r²SCAN gives BaCsSb (Pnma) a volume per atom of 48.6 Å3/atom.
r²SCAN predicts that PdCa4 (I4/mmm) (remark: the magnetic order is undecided) has a site magnetic moment (max.) of 0.07 μ_B, a saturation magnetisation μ_0M_s of 0.04 T and an abs(P(EF)) of 24 %.
r²SCAN predicts that the (10-10) surface plane of rhenium triboride (P-3m1) has a surface formation energy of 2.91 J m⁻².
r²SCAN+rVV10 predicts that the (10-14) surface plane of ThTeS (R3m) (remark: may be polar) has a surface formation energy of 0.56 J m⁻².
r²SCAN gives Sr4La4Al6WSiO24 (Cmmm) a formation energy ΔEcp relative to the most competing phases of 52 meV/atom and a cohesive energy (E_coh) of 6.48 eV atom⁻¹.
r²SCAN gives the (010) surface plane of SnFeCuLiS4 (Pc) a valence band maximum below the vacuum level of 5.68 eV.
GGA-PBEsol predicts that KCsCl (R3m) has a square-wire resistivity ρ (w = 8 nm, T = 300 K) of 41.6 uOhm cm.
r²SCANh predicts that CdSn3GeTe3Se2 (P3m1) has a formation enthalpy of -0.32 eV atom⁻¹.
r²SCAN gives ordered Sn0.125Ge0.5Si0.375 (I-42m) a shear modulus of 55 GPa and an elastic modulus of 133 GPa.
r²SCAN gives ULi3O3N (Immm) a volume per atom of 10.4 Å3/atom.
Boltzmann equation in PET-OMat, on a structure that the potential relaxed and DFT didn't predicts that MnMg3O4 (Pm-3m) (temperature: 300, grain: 20) (remark: without scattering by spins) has a b-axis lattice thermal conductivity at 300 K (machine-learned interatomic potential, phonon BTE) of 17.22 W/m·K, a κL along c at 300 K (MLIP-BTE) of 17.22 W/m·K and a mean phonon thermal conductivity κph at 300 K and 20 nm grain size from the Boltzmann transport equation with a machine-learned interatomic potential of 6.60 W/m·K.
r²SCAN+U predicts that Ni6Mg4Ge2AsO16 (R-3m) has a theoretical band-gap energy of 0.00 eV.
MPB, on r²SCAN with the gap of HSE06 predicts that LiAlP2S6 (P-31c) has a minimum wavelength for anomalous GVD in a waveguide of 604 nm.
r²SCAN predicts that KMgPO4·H2O (Pc) has a volume per atom of 10.9 Å3/atom. Measurements on KMgPH2O5 (Pmn21) find a volume of 10.95 Å³/atom (224 K, diffraction).
r²SCAN predicts that WYN3 (R-3) has an incompressibility of 189 GPa.
r²SCAN predicts that the (105) surface plane of GaNi4Zr4Ge2As (I-42m) (no spin) (remark: may be polar) has a surface formation energy of 2.25 J m⁻².
r²SCAN gives Ca2Zr3C2O3 (R-3m) (spin-orbit: if heavy) an electrical resistivity of a square nanowire 8 nm wide at 300 K (r2SCAN, with any SOC correction) of 28.2 uOhm cm.
GGA-PBEsol predicts that YMgAl (P63/mmc) has a net magnetization of 0.00 μ_B/atom.
HSE predicts that MnSe (P63mc) has a theoretical direct gap Eg^dir of 3.33 eV. In the lab, MnSe (P63mc) shows a band gap of 3.5 eV (nanostructure, optical gap).
r²SCAN+rVV10 gives the (0001) surface plane of Pt3PdK2S6 (R-3m) a valence band maximum below the vacuum level of 3.38 eV.
GGA-PBEsol predicts that ordered In0.2Ga0.8N (I-4) (compare: mixture) has a PBEsol equilibrium volume of 12.10 Å3/atom and an E_f (PBEsol) of -0.445 eV atom⁻¹.
r²SCAN predicts that Sc2Ta2C3N (R-3m) has an imaginary part of the interband dielectric function averaged over 800–2500 nm of 21.7, a spectrally averaged (700–1350 nm) volume-normalised absorption of a small nanosphere in water of 12.0 μm² per μm³ and a spectrally averaged (400–700 nm) volume-normalised absorption of a small nanosphere in water of 11.6 μm² per μm³.
r²SCAN+rVV10 predicts that GaZnAsS (Pmm2) has a ρ_calc of 4.80 g/cc, a formation energy ΔEcp relative to the most competing phases of 33 meV/atom and a cohesive energy (E_coh) of 3.39 eV atom⁻¹.
HSE06+D3 predicts that InSmS3 (P21/m) (remark: 4f moments left out) has a net magnetization of 0.00 μ_B/atom.
r²SCAN gives IrCa2O4 (P-62m) (remark: the magnetic order is undecided) a site magnetic moment (max.) of 0.45 μ_B, a saturation magnetisation μ_0M_s of 0.05 T, an abs(P(EF)) of 41 % and an energy by which FM order is favored over the best competing order of -4 meV per magnetic atom.
r²SCAN gives NiNd4Si3O13 (P63) a formation enthalpy of -3.24 eV atom⁻¹.
r²SCAN+U gives Cu2Ta4O11 (P21/c) a volume per atom of 12.3 Å3/atom.
r²SCAN+D4 gives HfTe (P4/nmm) a volume per atom of 25.2 Å3/atom.
r²SCAN predicts that Bi3Y17HF59 (Pm) has a net magnetization of 0.00 μ_B/atom.
GGA-PBEsol gives NaCaN4 (I41/amd) a ρ_calc of 2.64 g/cc, a formation energy ΔEcp relative to the most competing phases of 50 meV/atom and a Fermi-level density of states of 0.47 per eV per atom.
r²SCAN gives Sr4Li (I4/mmm) a lowest principal value of ρe-ph at 300 K from the r2SCAN functional of 21.38 uOhm cm.
HSEsol gives Li4MgPtS4 (C2/m) a high-frequency dielectric constant of 4.83, a frequency of the lowest-lying optic mode at the zone centre of 37 cm⁻¹ and a highest zone-centre vibrational frequency including the LO shift of 491 cm⁻¹.